DFT results

| crystal | space group | case | method | remark | result | experiment |
|---|---|---|---|---|---|---|
| MgTiTa₂O₈ | No. 5 | substitutional Bi impurity at the Ti site (Bi_Ti), 1 in 4 | DFT (r2SCAN) | - | unit cell dimension a 6.755 Å; b-axis length 10.65 Å; unit-cell edge length c 4.908 Å; ⟨d_NN⟩ (dopant site, 4-fold coordination) 2.155 Å; per-atom volume change ΔV/V_0 3.218 % | - |
| Ti6CN2 | P42/mnm | P substituting for N, 1 in 8 | DFT (r2SCAN) | - | unit cell dimension a 5.007 Å; unit-cell edge length c 9.311 Å; ⟨d_NN⟩ (dopant site, 6-fold coordination) 2.289 Å; per-atom volume change ΔV/V_0 3.435 % | - |
| FeCo₃B₄ | No. 6 | substitutional Mn impurity at the Co site (Mn_Co) (site 1 of 3), 1 in 12 | DFT (r2SCAN) | - | unit cell dimension a 3.932 Å; b-axis length 3.002 Å; unit-cell edge length c 5.245 Å; ⟨d_NN⟩ (dopant site, 7-fold coordination) 2.156 Å; per-atom volume change ΔV/V_0 0.805 % | - |
| hexagonal BaFeO₃ | - | substitutional Cd impurity at the Fe site (Cd_Fe) (site 2 of 2), 1 in 6 | DFT (r2SCAN) | - | unit cell dimension a 5.672 Å; unit-cell edge length c 14.21 Å; ⟨d_NN⟩ (dopant site, 6-fold coordination) 2.219 Å; per-atom volume change ΔV/V_0 5.697 % | - |
| high-pressure delta-vanadium pentoxide | - | - | hybrid DFT (HSE06) | - | unit cell dimension a 11.76 Å; b-axis length 4.644 Å; unit-cell edge length c 5.391 Å; conventional-cell β 103.7 deg | a = 11.972, b = 4.702, c = 5.325 Å (powder, X-ray diffraction, on the paper's own axes) |
| Hf₅Se₆Te₄ | - | nanosheet | DFT (PBEsol) | - | unit cell dimension a 3.759 Å; b-axis length 16.46 Å; thickness t measured between outermost atomic centres 3.852 Å | - |
| Cd₇ZnS₅Se₃ | No. 156 | substitutional I impurity at the Se site (I_Se) (site 1 of 3), 1 in 9 | DFT (r2SCAN) | - | unit cell dimension a 4.191 Å; unit-cell edge length c 27.78 Å; ⟨d_NN⟩ (dopant site, 4-fold coordination) 3.015 Å; per-atom volume change ΔV/V_0 1.949 % | - |
| Pd₃SeSTe₄ | No. 8 | - | DFT (r2SCAN) | - | unit cell dimension a 12.39 Å; b-axis length 3.950 Å; unit-cell edge length c 8.677 Å | - |
| Co₃Ni₄Cu | No. 99 | - | DFT (PBEsol) | - | unit cell dimension a 2.452 Å; unit-cell edge length c 13.98 Å | - |
| Heusler TiCo₂Al | No. 225 | substitutional Sn impurity at the Al site (Sn_Al), 1 in 8 | DFT (r2SCAN) | - | unit cell dimension a 5.834 Å; ⟨d_NN⟩ (dopant site, 8-fold coordination) 2.588 Å; per-atom volume change ΔV/V_0 1.827 % | - |
| Au5CuBi4 | I4 | - | DFT (PBEsol) | - | unit cell dimension a 8.590 Å; unit-cell edge length c 5.951 Å; theoretical density 14.25 g/cc; mean distance to the closest neighbouring atom 2.749 Å; minimum distance between any two atoms 2.631 Å | - |
| LaH2I | P-3m1 | - | HSE06+D3 | - | unit cell dimension a 4.086 Å; unit-cell edge length c 11.54 Å; theoretical density 5.332 g/cc; mean distance to the closest neighbouring atom 2.594 Å; average interlayer distance d 11.54 Å | - |
| gamma-magnesium orthosilicate | - | substitutional Hf impurity at the Mg site (Hf_Mg), 1 in 8 | hybrid DFT (HSE06) | - | unit cell dimension a 8.211 Å; ⟨d_NN⟩ (dopant site, 6-fold coordination) 2.176 Å; per-atom volume change ΔV/V_0 5.694 % | - |
| Sr3PdCu | P21/m | - | DFT (r2SCAN) | - | unit cell dimension a 7.352 Å; b-axis length 4.198 Å; unit-cell edge length c 11.11 Å; theoretical density 4.309 g/cc; mean distance to the closest neighbouring atom 2.910 Å; conventional-cell β 103.4 deg | - |
| YScAgZn | No. 216 | - | DFT (r2SCAN) | - | unit cell dimension a 6.989 Å | - |
| grossite (calcium dialuminate) | - | substitutional Ba impurity at the Ca site (Ba_Ca), 1 in 4 | DFT (r2SCAN) | - | unit cell dimension a 12.96 Å; b-axis length 8.972 Å; unit-cell edge length c 5.502 Å; ⟨d_NN⟩ (dopant site, 5-fold coordination) 2.582 Å; per-atom volume change ΔV/V_0 3.036 % | - |
| MgHgS2 | Pmc21 | - | hybrid DFT (HSE06) | - | unit cell dimension a 4.117 Å; b-axis length 7.060 Å; unit-cell edge length c 6.680 Å; theoretical density 4.943 g/cc; mean distance to the closest neighbouring atom 2.479 Å; minimum distance between any two atoms 2.450 Å | - |
| Ca₂MgS₃ | No. 71 | - | hybrid DFT (HSE06) | - | unit cell dimension a 3.898 Å; b-axis length 5.593 Å; unit-cell edge length c 11.72 Å; theoretical density 2.609 g/cc; mean distance to the closest neighbouring atom 2.712 Å; minimum distance between any two atoms 2.660 Å | - |
| BaBi₄O₆Cl₂ | No. 139 | - | r2SCAN+D3(BJ) | - | unit cell dimension a 3.936 Å; unit-cell edge length c 31.45 Å | - |
| Hf₃Ti₃VN₇ | No. 160 | substitutional Mo impurity at the Hf site (Mo_Hf) (site 1 of 3), 11.1% Mo | DFT (r2SCAN) | doubtful: the cells may differ in a second way, such as a distortion that only some of them made, so their differences needn't come from the stated change | unit cell dimension a 3.082 Å; unit-cell edge length c 52.41 Å; ⟨d_NN⟩ (dopant site, 6-fold coordination) 2.243 Å; per-atom volume change ΔV/V_0 -0.366 % | - |
| InBi | P-6m2 | Ge substituting for In, 1 in 18 | DFT (r2SCAN) | - | unit cell dimension a 3.446 Å; unit-cell edge length c 5.757 Å; ⟨d_NN⟩ (dopant site, 12-fold coordination) 3.357 Å; per-atom volume change ΔV/V_0 0.370 % | - |
| ScMo3Fe8 | P3m1 | V substituting for Mo (next to 12 Fe and 4 Mo), 1 in 9 | DFT (r2SCAN) | doubtful | unit cell dimension a 4.836 Å; unit-cell edge length c 7.879 Å; ⟨d_NN⟩ (dopant site, 16-fold coordination) 2.835 Å; per-atom volume change ΔV/V_0 -0.393 % | - |
| Rh₂PdAl₃ | No. 123 | - | DFT (r2SCAN) | - | unit cell dimension a 2.937 Å; unit-cell edge length c 9.444 Å | - |
| Ag₂ZnCl₄ | No. 82 | substitutional Ga impurity at the Zn site (Ga_Zn), 1 in 5 | DFT (r2SCAN) | - | unit cell dimension a 5.730 Å; unit-cell edge length c 11.03 Å; ⟨d_NN⟩ (dopant site, 4-fold coordination) 2.432 Å; per-atom volume change ΔV/V_0 1.221 % | - |
| AgP₂VS₆ | - | substitutional Zn impurity at the P site (Zn_P) in a sheet, 1 in 4 | hybrid DFT (HSE06) | not the ground state | unit cell dimension a 6.037 Å; b-axis length 10.86 Å; thickness t measured between outermost atomic centres 4.347 Å; ⟨d_NN⟩ (dopant site, 4-fold coordination) 2.338 Å; ΔA_atom/A_atom 2.054 % | - |
| CaAg6Ga4 | P-6m2 | - | DFT (r2SCAN) | - | unit cell dimension a 7.415 Å; unit-cell edge length c 4.319 Å | - |
| BaPdAgZn | - | (11-20) film, about 9 Å thick | DFT (PBEsol) | - | unit cell dimension a 6.078 Å; b-axis length 7.756 Å; mean distance to the closest neighbouring atom 2.726 Å; thickness t measured between outermost atomic centres 7.091 Å | - |
| La₂AgF₈ | No. 12 | - | DFT (r2SCAN) | - | unit cell dimension a 7.569 Å; b-axis length 11.33 Å; unit-cell edge length c 4.422 Å | - |
| RuRh₂CoAl₄ | No. 12 | - | DFT (r2SCAN) | - | unit cell dimension a 7.208 Å; b-axis length 4.159 Å; unit-cell edge length c 7.213 Å; theoretical density 7.716 g/cc; mean distance to the closest neighbouring atom 2.511 Å; avg. distance from Ru to its 8 NNs 2.558 Å | - |
| cubic pyrochlore calcium pyroniobate | - | substitutional Sn impurity at the Nb site (Sn_Nb), 1 in 8 | DFT (r2SCAN) | - | unit cell dimension a 10.44 Å; ⟨d_NN⟩ (dopant site, 6-fold coordination) 2.042 Å; per-atom volume change ΔV/V_0 0.149 % | - |
| Li2ZnGeSe4 | Pc | Mg substituting for Li (site 1 of 2), 1 in 8 | DFT (r2SCAN) | - | unit cell dimension a 6.612 Å; b-axis length 6.946 Å; unit-cell edge length c 10.58 Å; ⟨d_NN⟩ (dopant site, 4-fold coordination) 2.579 Å; per-atom volume change ΔV/V_0 1.267 % | - |
| MnFeIr₂Co₂Ga₂ | No. 115 | substitutional Ti impurity at the Mn site (Ti_Mn), 1 in 4 | DFT (r2SCAN) | - | unit cell dimension a 4.184 Å; unit-cell edge length c 5.901 Å; ⟨d_NN⟩ (dopant site, 8-fold coordination) 2.573 Å; per-atom volume change ΔV/V_0 0.669 % | - |